First-principles data

1. orthorhombic K$_5$H$_4$F(100) (Immm), 3.9 Å film: r2SCAN+rVV10 VBM depth below vacuum 3.65 eV
2. rhombohedral NbV$_2$C$_2$(11$\bar{2}$0) (R$\bar{3}$m), 10.5 Å film: PBEsol avg. NN distance r$_{NN}$ 2.002 Å, slab thickness d between the centres of the outermost atoms 9.014 Å, minimum atomic pair distance r$_{min}$ 1.898 Å
3. rhombohedral ordered Ga$_{0.8}$Al$_{0.2}$P$_{0.4}$Sb$_{0.6}$ (R3m): optB86b-vdW calculated highest occupied to lowest unoccupied eigenvalue gap 0.000 eV
4. CaCuP (P63/mmc), Ge substituting for P, 12.5% Ge: PBEsol (remark: doubtful: the average over energy may be far from the value at the Fermi level itself, and can even change the other way) DOS within ~0.4 eV of E$_F$ 0.153 states/eV per atom
5. trigonal Pd$_2$Ag$_7$ (P$\bar{3}$1m): PBEsol formation energy -0.03 eV per atom
6. CuAlSe2 (P42/m), (101) surface, 16.7 Å film: r2SCAN E$_{vac}$ − E$_{CBM}$ 3.46 eV
7. V5Se4 (I4/m): r2SCAN DOS within ~0.4 eV of E$_F$ 0.706 states/eV per atom
8. tetragonal Co$_2$Ni$_3$Cu$_2$(100) (I4mm), 6.1 Å film: SOGGA DOS within ~0.2 eV of E$_F$ 1.042 states/eV per atom, spin polarisation in the vicinity of the Fermi level -65.45 %, highest spin moment of any atom 1.895 μ_B
9. rhombohedral Ca$_3$Lu$_4$O$_9$ (R3): SevenNet-l3i5 (machine-learned potential) compression modulus 124 GPa
10. tetragonal Y$_2$VAsO$_8$ (I$\bar{4}$m2): PBEsol G$_{Hill}$ 53.75 GPa, E$_{VRH}$ 142.6 GPa, highest zone-center phonon frequency of the computed cell 895.2 cm-1, enthalpy of mixing ΔH$_{mix}$ from the I41/amd end members YVO$_4$ and YAsO$_4$ -0.288 meV per atom, ν (Hill average) 0.327, longitudinal acoustic velocity (polycrystalline average) 6.775 km s⁻¹
11. cubic SrY$_2$O$_4$ (Fd$\bar{3}$m), In$_{Y}$, 1 in 8: r2SCANh calculated largest energy gap near the Fermi level 4.612 eV, calculated highest occupied to lowest unoccupied eigenvalue gap 4.612 eV; vs observed: undoped SrY2O4 (Pnma): band gap = 6.1 eV (vacuum-ultraviolet reflectance)
12. tetragonal MgNiP (P4/nmm): MACE-MPA-0 (machine-learned potential) formation energy -0.57 eV per atom
13. monoclinic Au$_7$Ag$_5$ (C2/m): PBEsol DOS within ~0.4 eV of E$_F$ 0.260 states/eV per atom
14. trigonal Si$_6$Ge$_5$C (P31m): r2SCAN calculated electronic band gap 0.36 eV
15. cubic Au$_3$Cu (Pm$\bar{3}$m), Sb$_{Au}$, 1 in 24: r2SCAN cell parameter a 4.028 Å, doped-site bond distance d$_{avg}$, averaged over the 12 nearest neighbours 2.895 Å, relative change in mean atomic volume 1.174 %
16. orthorhombic RbNa$_2$Bi (Pmmn): PET-OMat-S (machine-learned potential) (remark: without LO-TO splitting) top zone-centre optical mode 170 cm-1
17. orthorhombic Ga$_3$AlNP$_3$ (Pmm2), Ge$_{Al}$, 1 in 4: r2SCAN+rVV10 calculated largest energy gap near the Fermi level 0.854 eV, calculated highest occupied to lowest unoccupied eigenvalue gap 0.000 eV
18. orthorhombic MgZn$_2$S$_2$Te (Imm2), Ca$_{Mg}$, 1 in 5: r2SCAN+SOC (remark: doubtful: it includes the strain energy of another functional's geometry) substitution energy E$_{sub}$ -0.74 eV
19. tetragonal ordered Ba$_{0.5}$Ca$_{0.5}$IrN (P$\bar{4}$m2), neutral V$_{Ba}$, 24-atom cell: PBEsol (remark: doubtful) DOS within ~0.4 eV of E$_F$ 0.483 states/eV per atom
20. tetragonal MgVCo$_2$ (P4/mmm): PBEsol DOS within ~0.2 eV of E$_F$ 0.805 states/eV per atom, Fermi-surface average of v$_F$ 2.042 10⁵ m/s, spin polarisation in the vicinity of the Fermi level 24.71 %, G$_{Hill}$ 71.19 GPa, E$_{VRH}$ 182.9 GPa, elastic modulus C$_{11}$ 247.6 GPa
21. monoclinic Ba$_3$MoO$_6$(010) (C2/m), 6.0 Å film: PBEsol calculated E$_g$^dir 2.672 eV
22. tetragonal Pt$_9$Pd$_2$Sb (P4/mmm), Au$_{Pd}$, 1 in 8: r2SCAN+rVV10+SOC (remark: doubtful: it includes the strain energy of another functional's geometry) substitution energy E$_{sub}$ 0.33 eV
23. trigonal NiAl(11$\bar{2}$0) (P3m1), 5.4 Å film: LDA work function Φ 4.41 eV; vs observed: NiAl (CsCl structure (B2), Pm-3m): work function = 4.81 eV ((110) face, photoemission low-energy cutoff)
24. monoclinic TaWSSe$_3$ (Cm), Br$_{Se}$ (site 1 of 6), 1 in 12: rVV10 substitution energy E$_{sub}$ -0.70 eV